Formula  Symmetry  System  measured  Method  Average volume per atom [Å³/atom]
cubic hafnium(IV) nitride  I-43d, no. 220  -  volume 10.75 Å³/atom (diffraction)  r2SCAN  11
SnCd3Se4  I-42m, no. 121  [100] axis strained uniaxially by +2%  -  MACE-MPA-0 (machine-learned potential)  33
CoCuAl2  Cmme  -  -  r2SCAN  12
Al2YN3  Cmc2_1, no. 36  -  -  r2SCAN  12
LaAuZn2Si  Imm2  -  -  PET-OMat-S (machine-learned potential)  20
MgCd6Te7  R3m, no. 160  -  -  PET-OMat-S (machine-learned potential)  36
Si7C  Pmm2, no. 25  -  -  WC  17
SrHg2Ge2  I4/mmm  -  -  OFR2  24
AuBaF5  P-1, no. 2  -  -  PBEsol  20
cubic BAs  F-43m  -  volume 13.63 Å³/atom (diffraction)  r2SCAN  14
GaIrTaLi  F-43m, no. 216  -  -  vdW-DF-cx  14
NbTa2N3  P-62c, no. 190  -  -  PBEsol  11
SnAg2STe2  P3m1, no. 156  -  -  HSE06  24
lead monoxide  Fm-3m, no. 225  -  PbO (P4/nmm): volume 19.63 Å³/atom (78 K, diffraction)  r2SCAN  18
ordered Sn0.2Si0.8C  Imm2, no. 44  -  -  r²SCAN+SOC  11
ZrTiCN  R3m, no. 160  -  -  r2SCAN  11
Hf2BC  Amm2  -  -  rVV10  12
VWSiN  Pmm2, no. 25  -  -  r2SCAN  12
AlZn2MgCa  I-4m2, no. 119  -  -  HSE03  21
Pb2GeSi7  Imm2  -  -  rev-vdW-DF2  24
Rb2PtSe2  Immm  +3.6% biaxial strain in the (100) plane  -  r2SCAN  31
PdCoP  P4/nmm, no. 129  -  -  r2SCAN  12
hexagonal SnPt  -  -  volume 19.78 Å³/atom (diffraction)  WC  20
chalcopyrite CuBS2  -  -  -  PET-MAD-S 1.6+D3(BJ) (machine-learned potential)  14
Ga2Ta  P4/mmm, no. 123  -  -  vdW-DF3-opt2  20
Y4CNO2  I4/mmm, no. 139  -  -  MACE-MPA-0 (machine-learned potential)  15
wurtzite MgTe  P63mc  +3% biaxial strain in the (0001) plane  unstrained MgTe (P63mc): volume 33.00 Å³/atom (diffraction)  r2SCAN  35
ordered Mg0.5Cd0.5S0.5Te0.5  P3m1, no. 156  -  -  LDA  27
Ni2RuY3  P4/mmm, no. 123  -  -  optPBE-vdW  20
CoSb2-type iridium pernitride  -  [010] axis strained uniaxially by +2.4%  -  PBEsol  9
AgIn  P6_3/mmc, no. 194  -  -  r²SCAN-L  23
In3ZnLaBa  P3m1, no. 156  -  -  r²SCAN+SOC  30